crystal & symmetry & system & observed & theory & remark & electron affinity χ [eV] \\
\hline
BiSbI₆ & - & 2D form & - & PBE & - & 4.03 \\
CuBiTeSe & Pmc21 & (010) surface, 8.7 Å film & - & PBE+D3 & - & 4.49 \\
Bi₂Mg₂Ca(112̄0) & #164 & 4.8 Å thick film & - & PBE & - & 3.27 \\
CdV2O6 & C2/m & (010) surface, 7.2 Å film & - & HSE06 & - & 4.23 \\
BiSbSTe₂ & #160 & 2D form, 1L & - & PBE+D3(BJ) & doubtful & 4.23 \\
zincblende InSb(110) & - & 4.7 Å thick film & electron affinity 4.59 eV (single crystal, (110) face, photoelectric threshold minus gap) & HSE06+D3(BJ) & - & 3.53 \\
SnO & #62 & 2D form, 3-layer & SnO (P4/nmm): electron affinity 3.8 eV (printed film about 4 nm thick, UPS) & optB88-vdW & - & 3.20 \\
GaInSeTe & - & v_Se (q = 0) defect in a sheet, 36-atom simulation cell & - & r²SCAN+rVV10 & doubtful & 4.68 \\
CdCl2-type CoCl₂ & #166 & 2D form, 4-layer & - & LAK & - & 5.27 \\
ilmenite-type TiCdO₃(101̄1) & - & 13.0 Å thick film & - & PBEsol & - & 3.52 \\
As₂S₃ & #14 & 2D form, 2-layer & - & LDA & - & 4.28 \\
BC8 Si(001) & - & 10.0 Å thick hydrogen-passivated film & - & HSE03 & - & 3.73 \\
ScNbC2 & R-3m & (10-10) surface, 3.7 Å film & - & AM05 & - & 3.15 \\
In6Te3Se2S & Cm & sheet, 2 layers & - & PBE+D3(BJ) & doubtful & 4.27 \\
3R-MoSSe & - & 2D form, 3-layer & - & revTPSS & doubtful & 3.66 \\
AlSb & F-43m & (110) surface, 4.4 Å film & electron affinity 3.65 eV (single crystal, (110) face, photoelectric threshold minus gap) & r²SCAN+rVV10 & - & 3.75 \\
rocksalt PbTe(001) & - & 6.4 Å thick film & PbTe (Fm-3m): electron affinity 4.6 eV (photoemission) & PW91 & - & 3.11 \\
GaIn₂P₂As(010) & #44 & 6.1 Å thick film & - & HSE06@PBE & - & 4.26 \\
HfSSe & #11 & 2D form, 2-layer & - & HSE06@PBE & - & 4.68 \\
zincblende GaN(110) & - & 6.4 Å thick film & GaN (P63mc): electron affinity 4.1 eV & LDA & - & 4.31 \\
In₂Cu₃ScO₆(010) & #12 & 14.8 Å thick film & - & PBEsol & - & 3.73 \\
MoWO₆ & #6 & 2D form, 1L & - & HSE06@PBE & doubtful & 7.18 \\
In3P2Sb & Imm2 & (100) surface, 8.6 Å film & - & HSE06 & - & 3.55 \\
CdMgSSe(112̄0) & #156 & 4.2 Å thick film & - & HSE06@PBE & - & 3.29 \\